First-principles data

formula  symmetry  method  result  lab value
ZrP2O7  Pnnm, No. 58  PBE0  calculated minimum vertical gap between the valence and conduction bands 6.89 eV; mass per unit volume 2.82 g/cm3; energy above the convex hull of competing phases 14 meV atom⁻¹  ZrP2O7 (cubic, Pa-3): density 3.135 g/cm³
P4O6  P2_1/m, No. 11  r2SCAN+rVV10  calculated minimum vertical gap between the valence and conduction bands 3.94 eV  -
Sc3InO6  Ia-3, No. 206  r2SCAN  calculated minimum vertical gap between the valence and conduction bands 3.74 eV  -
Mg2HgSe3  Cc, No. 9  HSEsol  calculated minimum vertical gap between the valence and conduction bands 2.13 eV; calculated band gap including spin-orbit coupling 2.01 eV; mass per unit volume 5.05 g/cm3; energy above the convex hull of competing phases 26 meV atom⁻¹  -
ordered In0.25Ga0.75Se  P6_3mc, No. 186  HSE06  calculated minimum vertical gap between the valence and conduction bands 1.68 eV; calculated band gap including spin-orbit coupling 1.65 eV  -
CuMg2AlSe4  I-42m, No. 121  HSE06  calculated minimum vertical gap between the valence and conduction bands 2.71 eV; calculated band gap including spin-orbit coupling 2.67 eV; mass per unit volume 3.91 g/cm3; energy above the convex hull of competing phases 14 meV atom⁻¹  -
Ba2HfTiO6  P4mm, No. 99  HSE06  calculated minimum vertical gap between the valence and conduction bands 4.14 eV; mass per unit volume 7.22 g/cm3; energy above the convex hull of competing phases 1 meV atom⁻¹  -
B3 MgO  -  HSE06  calculated minimum vertical gap between the valence and conduction bands 5.30 eV  MgO (Fm-3m): band gap 8.0 eV (probably optical gap)
chalcopyrite MgSnSb2  -  HSE06  calculated minimum vertical gap between the valence and conduction bands 1.03 eV; calculated band gap including spin-orbit coupling 0.81 eV  -
barite (BaSO4)  -  HSE06  calculated minimum vertical gap between the valence and conduction bands 8.13 eV; calculated band gap including spin-orbit coupling 8.07 eV; mass per unit volume 4.39 g/cm3; energy above the convex hull of competing phases -153 meV atom⁻¹  density 4.5 g/cm³ (orthorhombic, 298 K)
B2AsP  I-42d, No. 122  HSE06  calculated minimum vertical gap between the valence and conduction bands 2.04 eV; calculated band gap including spin-orbit coupling 1.81 eV; mass per unit volume 4.23 g/cm3; energy above the convex hull of competing phases 16 meV atom⁻¹  -
NaBa2Cu3S5  C2/m  HSE06  calculated minimum vertical gap between the valence and conduction bands 2.06 eV  -
BaZnSnS4  Fdd2  HSE06  calculated minimum vertical gap between the valence and conduction bands 3.42 eV; calculated band gap including spin-orbit coupling 3.39 eV  band gap 3.25 eV (orthorhombic)
Ba7ZnW8O32  P1, No. 1  r2SCAN  calculated minimum vertical gap between the valence and conduction bands 4.57 eV  -
LaZn3As3  Pnma, No. 62  HSE06  calculated minimum vertical gap between the valence and conduction bands 0.60 eV  -
CuHg2GaTe4  Pmn21  HSE06  calculated minimum vertical gap between the valence and conduction bands 0.63 eV; calculated band gap including spin-orbit coupling 0.38 eV  -
OsAsSe  P2_1/c, No. 14  HSE06  calculated minimum vertical gap between the valence and conduction bands 1.90 eV; calculated band gap including spin-orbit coupling 1.54 eV  -
ZnGa2SnO6  R3, No. 146  HSE06  calculated minimum vertical gap between the valence and conduction bands 3.77 eV  -
ordered Mg0.25Zn0.75Te  I-42m, No. 121  HSE06  calculated minimum vertical gap between the valence and conduction bands 2.35 eV; mass per unit volume 5.03 g/cm3; energy above the convex hull of competing phases 11 meV atom⁻¹  Mg0.25Zn0.75Te (alloy, F-43m): band gap 2.4 eV (UV-vis-NIR transmittance)
Ba3TaAs3O  Pnma, No. 62  HSE06  calculated minimum vertical gap between the valence and conduction bands 1.68 eV; calculated band gap including spin-orbit coupling 1.61 eV  -
Na2SnSe3  P2_1/c, No. 14  HSE06  calculated minimum vertical gap between the valence and conduction bands 2.30 eV  -
CdAsP  P4_12_12, No. 92  HSE06  calculated minimum vertical gap between the valence and conduction bands 1.85 eV  -
K2CaWO2(PO4)2  C2, No. 5  HSE06  calculated minimum vertical gap between the valence and conduction bands 4.79 eV  -
N2O  Pnma, No. 62  HSE06  calculated minimum vertical gap between the valence and conduction bands 7.64 eV  -
KCuHfS3  Cmcm, No. 63  HSE06  calculated minimum vertical gap between the valence and conduction bands 1.68 eV; calculated band gap including spin-orbit coupling 1.64 eV  optical gap 1.7 eV (roughly, at an unstated temperature, by diffuse reflectance, on a powder)
wurtzite GaAs  P6_3mc, No. 186  HSE06  calculated minimum vertical gap between the valence and conduction bands 1.43 eV; calculated band gap including spin-orbit coupling 1.30 eV  GaAs (ZnS type, F-43m): band gap 1.35 eV (298 K); GaAs (sphalerite, F-43m): band gap 1.43 eV (at Γ)
Li3SbS4  Pmn21  HSE06  calculated minimum vertical gap between the valence and conduction bands 3.42 eV; calculated band gap including spin-orbit coupling 3.33 eV  -
SrWN3  P1  HSE06  calculated minimum vertical gap between the valence and conduction bands 2.27 eV; calculated band gap including spin-orbit coupling 1.96 eV; mass per unit volume 7.27 g/cm3; energy above the convex hull of competing phases 65 meV atom⁻¹  -
Cs2LiPSe4  Fddd, No. 70  HSE06  calculated minimum vertical gap between the valence and conduction bands 2.86 eV; calculated band gap including spin-orbit coupling 2.86 eV  -
Sr2MgTeO6  C2/m  HSE06  calculated minimum vertical gap between the valence and conduction bands 4.73 eV; mass per unit volume 5.66 g/cm3; energy above the convex hull of competing phases -51 meV atom⁻¹  -
Sc2Ti2O7  Fd-3m, No. 227  HSE06  calculated minimum vertical gap between the valence and conduction bands 4.00 eV  -
Cu2ZnSnTe2Se2  Fmm2, No. 42  HSE06  calculated minimum vertical gap between the valence and conduction bands 0.37 eV; calculated band gap including spin-orbit coupling 0.17 eV  -